Computed values

Formula; Symmetry; Case; Functional; Remark; Result; observed
ordered W0.5Mo0.5B2; No. 164; -; MACE-MPA-0 (machine-learned potential); -; V/N 9 Å³ per atom; -
CoPtNi2Si4; Pm; +2.4% biaxial strain in the (001) plane, other dimensions held; rSCAN; -; D(E) averaged from about 0.2 eV below to about 0.2 eV above EF 0.286 states/eV per atom; -
Cd2ZnSeTe2; P3m1; -0.8% biaxial strain in the (10-10) plane; PBEsol; doubtful: the gap is so narrow that the bands may be crossed or inverted; calculated direct band gap 0.112 eV; -
Ti4PdPt3Sn4; P-43m; -; PET-MAD-S 1.6 (machine-learned potential); -; "Hill-averaged shear modulus GH 55.80 GPa; Young's modulus (Voigt–Reuss–Hill average) 146.8 GPa; elastic constant C11 196.9 GPa; elastic constant C12 100.1 GPa; elastic constant C44 61.38 GPa; Poisson's ratio νH in the Hill approximation 0.315"; -
In2GaN3; No. 44; -; SevenNet-0 (machine-learned potential); -; formation enthalpy -0.1 eV atom⁻¹; -
Sr2RuSnO6; No. 123; -; SevenNet-l3i5 (machine-learned potential); -; formation enthalpy -1.9 eV atom⁻¹; -
Sr2HfSnO6; P4/mmm; at 9 GPa; LDA; -; calculated VBM–CBM gap 4.4 eV; -
KCuH3; I4/mcm; +1.5% biaxial strain in the (001) plane; PBE; -; V/N 13 Å³ per atom; -
Ag2CrO4; Cmcm; -; r²SCAN; -; calculated VBM–CBM gap 1.3 eV; Ag2CrO4 (orthorhombic, Pnma): band gap = 1.69 eV (powder, 300 K, UV-vis diffuse reflectance)
willemite-II Si3N4; I-43d; -; HSE06@PBE; -; calculated direct band gap 5.739 eV; Si3N4 (c (cubic), Fd-3m): band gap = 4.8 eV
Rb2Te; P63/mmc; on the lattice of K2Te; r²SCAN+rVV10; -; calculated VBM–CBM gap 2.5 eV; unstrained Rb2Te (phase not stated): band gap = 3.3 eV
Si2CGe; No. 156; biaxial ε∥ = +1%, (0001) plane; PET-OMAD-S (machine-learned potential); -; "energy difference ΔE with respect to the unstrained lattice 1.514 meV/atom; direction-averaged in-plane stress σip (positive for tension) 1.471 GPa"; -
YSc4N5; No. 166; -; PBEsol; -; V/N 12 Å³ per atom; -
monteponite (CdO); -; -; PBEsol; -; V/N 13 Å³ per atom; volume = 12.94 Å³/atom (diffraction)
Ni; No. 225; antiferromagnetic order between adjacent (111) planes; PBEsol; -; "largest on-site spin moment 0.222 μ_B; total energy minus that of the run with ferromagnetic starting moments 58.88 meV per Ni atom"; Ni (Fm-3m): ordered moment = 0.62 μB (for Ni, neutron scattering)
BiSb5Te9; -; sheet, +2% uniaxial strain in its plane, at right angles to a shortest lattice vector, other dimensions held; PBE; -; E_vac − E_CBM 4.6 eV; -
ScAu2MnO4; No. 164; -; r²SCAN; -; "D(E) averaged from about 0.2 eV below to about 0.2 eV above EF 0.216 states/eV per atom; degree of spin polarisation around EF 99.70 %; largest on-site spin moment 3.943 μ_B"; -
CsMnF3; Pm-3m; on the lattice of CsTiF3; r²SCAN; -; magnetization M 1.0 μB/atom; -
NiRu; No. 123; -; PBE; -; V/N 12 Å³ per atom; -
SnSi2; No. 74; external pressure of 3 GPa; PBEsol; -; V/N 23 Å³ per atom; -
TiTaNb2N4; No. 123; external pressure of 6 GPa; PET-OMat-S (machine-learned potential); -; V/N 10 Å³ per atom; -
rock-salt NbN; -; -; RPBE; -; formation enthalpy -1.0 eV atom⁻¹; NbN (phase not stated): formation enthalpy = -237.42 kJ/mol, or -1.2304 eV/atom (298 K)
ScAuGa; No. 186; biaxial ε∥ = +0.8%, (0001) plane; PBE; -; "D(E) averaged from about 0.2 eV below to about 0.2 eV above EF 0.697 states/eV per atom; energy difference ΔE with respect to the unstrained lattice 1.501 meV/atom; direction-averaged in-plane stress σip (positive for tension) 1.583 GPa"; -
Li3AsO4; Pmn21; +1% biaxial strain in the (001) plane; r²SCAN+D4; -; calculated direct band gap 4.859 eV; -
Sc2Ge2Te5; No. 164; -1% strain applied along the [1-100] axis; PBEsol0; -; calculated direct band gap 1.674 eV; -
PbSn3O4; -; nanosheet, uniaxial ε = -1.2% along the shortest lattice translation; LDA; doubtful; ionisation energy 4.9 eV; -
NiCu4Al5; No. 12; -; PET-OMat-S (machine-learned potential); without LO-TO splitting; maximum zone-center phonon frequency (no LO-TO splitting) 377 1/cm; -
InAlO3; R32; -; PBEsol; -; "theoretical density 5.951 g/cc; average nearest-neighbor distance ⟨dNN⟩ 1.973 angstrom; unit-cell parameter a 5.192 angstrom; c 13.61 angstrom; mean bond length between the In site and its 6 nearest neighbours 2.181 angstrom"; -
Fe3PdPtNi; No. 156; -; LDA; doubtful; magnetization M 1.6 μB/atom; -
BiAs; F-43m; -; revPBE; -; formation enthalpy 0.2 eV atom⁻¹; -
wurtzite MgO; -; -; SCAN; -; total energy with respect to the NaCl-type structure 115.0 meV/atom; -
In2PI; P3m1; at 1.5 GPa; PBE+D3(BJ); -; calculated VBM–CBM gap 0.0 eV; -